Computed values

Within PBEsol, monazite LaPO4 is found to have a bulk modulus of 114 GPa. In experiments on it, the bulk modulus is 117 GPa (polycrystal).

chalcopyrite MgSiP2 (I-42d) was studied in PBEsol, where its energy of formation equals -0.41 eV per atom.

AlB2-type MnB2 (P6/mmm) was studied in vdW-DF3-opt2, where its energy of formation equals -0.31 eV per atom. Experiment gives it a formation enthalpy of -94.1 kJ/mol (hexagonal, 298.15 K).

rhombohedral KIO3 (R3m) was studied in r²SCAN0, where its calculated least direct gap equals 4.90 eV. Experimentally, KIO3 (P1) has an optical gap of 4.02 eV (single crystal, 298 K, optical absorption edge).

Within HSE06, Zn3In2S6 (P3m1) is found to have a lattice constant a of 3.897 Å and a lattice constant c of 18.200 Å. As measured, it has a = 3.87, c = 18.9 Å (X-ray diffraction).

cubic Laves phase LaAl2 (Fd-3m) was studied in r²SCAN+D3, where its elastic constant C33 equals 152 GPa, its elastic constant C44 equals 44.6 GPa and its elastic constant C66 equals 44.6 GPa.

Cu3Au-type PdAu3 was studied in optB86b-vdW, where its volume equals 16.8 Å³ per atom.

Within optB88-vdW, B6P (R-3m) is found to have an energy of formation of -0.31 eV per atom. When it is measured, the formation enthalpy is -129.7 kJ/mol (298 K, from white phosphorus; uncertainty up to 25 kcal/mol; assumed Debye temperature used, vapour equilibrium).

Mn2SiO4 (Pnma) was studied in MS2, where its isotropic shear modulus equals 47.6 GPa, its isotropic Young's modulus equals 127 GPa, its isotropic Poisson's ratio equals 0.335, its elastic constant C11 equals 158 GPa, its elastic constant C12 equals 95.3 GPa and its elastic constant C13 equals 88.6 GPa. In experiments on it, the shear modulus is 53.1 GPa (single crystal, 295 K, Brillouin spectroscopy) and the Poisson's ratio is 0.32 (single crystal, 295 K, Brillouin spectroscopy).

Within vdW-DF3-opt2, Tl2Hg3S4 (C2/c) is found to have a lattice constant a of 11.616 Å, a lattice constant b of 6.754 Å, a lattice constant c of 13.116 Å and a cell angle β of 115.03 degrees.

EuGa2Se4 (Fddd) was studied in r²SCANh, where its calculated band gap equals 1.49 eV.

Within revPBE+D3, spinel CdCr2Se4 (Fd-3m) (remark: D3 may have made this false) is found to have an elastic constant C33 of 94.0 GPa, an elastic constant C44 of 32.7 GPa and an elastic constant C66 of 32.7 GPa.

BaGa2Ge2O8 (P21/c) was studied in PBE+D3, where its static permittivity equals 7.8. When it is measured, the static permittivity is 7 (P21/a, ceramic, at ~13 GHz, 98% dense).

cubic Laves phase SmRh2 was studied in LAK, where its lattice constant a equals 7.695 Å. In the lab, it shows a = 7.54 Å (MgCu2 type, Sm-rich).

Within PBE0, CsTmCdTe3 (Cmcm) (r2SCAN+rVV10 optimized structure) (remark: 4f levels left out) is found to have a calculated band gap of 2.85 eV. When CsTmCdTe3 (Cmcm) is measured, the band gap is 2.01 eV (orthorhombic).

Within MS2, B27 FeB (remark: in its own antiferromagnetic order) is found to have a net moment of 0.00 μB per atom. In the lab, it shows a saturation moment per atom of 0.55 μB (beta-FeB type, 4 K, magnetometry).

Within vdW-DF-cx, Ag8SiS6 (Pna21) (remark: it relaxed far from the starting structure) is found to have a lattice constant a of 14.892 Å, a lattice constant b of 7.348 Å and a lattice constant c of 10.431 Å. Experiment gives it a = 15.058, b = 7.436, c = 10.541 Å (298 K, powder XRD, on the paper's own axes).

Within r²SCAN+rVV10, CeCo3B2 (P6/mmm) is found to have a cohesive energy of 5.72 eV per atom.

K2ReH9 (P-62m) was studied in PBE0, where its energy of formation equals -0.32 eV per atom.

Within DD-r²SCANH with spin-orbit coupling, Tl6SI4 (P4/mnc) (r2SCAN+rVV10 optimized structure) is found to have a calculated band gap of 2.18 eV. When Tl6SI4 (P4/mnc) is measured, the band gap is 2.1 eV.

LiMnPO4 (Pnma) was studied in PBEsol, where its calculated band gap equals 2.30 eV.

Within rev-vdW-DF2, chalcopyrite CuGaS2 is found to have a volume of 18.9 Å³ per atom. In experiments on it, the volume is 18.72 Å³/atom (diffraction).

K2SO4 (Pnma) was studied in revPBE (remark: the highest of several in any direction), where its LO phonon at Γ equals 1120 cm⁻¹.

Within rev-vdW-DF2, Eu2O2(SO4) (C2/c) is found to have a spin moment of Eu of 6.04 μB and a spin moment of O of 0.25 μB.